Crystal & Space group & Case & Method & Result & measured \\
\hline
NaAgO & I4/mmm & - & r2SCAN & hole mass in the heaviest direction 7.509 mₑ; least vertical distance from the holes' band to the next, near its edge 0.20 eV & - \\
Ce(HPO3)2 & P-3m1 & - & r²SCAN+rVV10 & energy of formation -2.27 eV per atom & - \\
hexagonal BaAgP & P6_3/mmc, hexagonal & - & r²SCAN+rVV10 & net moment 0.00 μB per atom & - \\
tetragonal Ta2Au7Cd6 & I4/mmm, tetragonal & spin-paired calculation & r²SCAN+rVV10 & volume 18.3 Å³ per atom & - \\
Rb2U3O8(IO3)4 & P-1 & - & r2SCAN & density 5.67 g/cm³; energy above competing phases -22 meV/atom; cohesive energy 4.53 eV/atom & - \\
tetragonal Cu2ZnSnS4 & I-4, tetragonal & - & r2SCAN & energy of formation -0.57 eV per atom & formation enthalpy -467.6 kJ/mol, or -0.6058 eV/atom \\
delafossite CuCoO2 & R-3m, rhombohedral & temperature: 300 & Boltzmann equation in r²SCAN & mean lattice thermal conductivity in r2SCAN at 300 K 108.1 W/(m K) & - \\
Cs6CdTe4 & P63mc & - & r2SCAN & electronic permittivity 4.05 & - \\
monoclinic TeO2 & P2_1/c, monoclinic & - & r²SCAN+rVV10 & energy of formation -1.11 eV per atom & TeO2 (P41212): formation enthalpy -77.3 kcal/mol (298 K) \\
rhombohedral Mg2Be2As3 & R-3m, rhombohedral & - & r2SCAN & computed band gap 0.00 eV & - \\
tetragonal Rh2CoGa & P4/mmm, tetragonal & - & r2SCAN & largest atomic moment 2.30 μB; magnetisation 0.69 T; size of the spin polarisation at Fermi level 72 %; lead of parallel spins over the best other order 88 meV per magnetic atom & - \\
tetragonal Zr2GeSb3 & P-4m2, tetragonal & - & r2SCAN & volume 22.7 Å³ per atom & - \\
LiBa2Bi3 & I4mm & - & r²SCAN+rVV10 & volume 34.2 Å³ per atom & - \\
trigonal CaPb2S3 & P-3m1, trigonal & - & r2SCAN & net moment 0.00 μB per atom & - \\
tetragonal Pb3LaO4Cl & I4mm, tetragonal & - & r²SCAN+rVV10 & static permittivity 16.0 & - \\
cubic MgRhTe & F-43m, cubic & - & isotropic Eliashberg theory in r²SCAN & superconducting temperature by isotropic Eliashberg theory in r2SCAN 0.6 K & - \\
PdTl & P6/mmm & - & r2SCAN & spin polarisation of the current, negative for the minority spin 0.0 % & - \\
BaSn2Ge4 & Cmcm & - & r²SCAN+rVV10 & density 6.24 g/cm³; energy above competing phases 75 meV/atom; cohesive energy 3.86 eV/atom; states at Fermi level 0.29 per eV per atom & - \\
CaGeO3 & R-3c & - & HSE06 & computed least direct gap 3.88 eV; density 5.16 g/cm³; energy above competing phases 103 meV/atom & CaGeO3 (perovskite, Pnma): density 5.17 g/cm³ \\
triclinic TlTaI2Cl6 & P-1, triclinic & - & r²SCAN+rVV10 & energy of formation -1.24 eV per atom & - \\
tetragonal YBiO2Cl2 & P4/nmm, tetragonal & - & r²SCAN+D4 & volume 17.7 Å³ per atom & - \\
Ag2CdTiS4 & I-4 & - & r²SCAN+rVV10 & density 4.56 g/cm³; energy above competing phases 40 meV/atom; cohesive energy 3.88 eV/atom & - \\
cubic CuInI4 & P-43m, cubic & - & r²SCAN+rVV10 & volume 39.0 Å³ per atom & - \\
tetragonal BaRh2Ge2 & I4/mmm, tetragonal & - & PBEsol & resistivity at 300 K of a square wire 8 nm wide 26.3 μΩ cm & - \\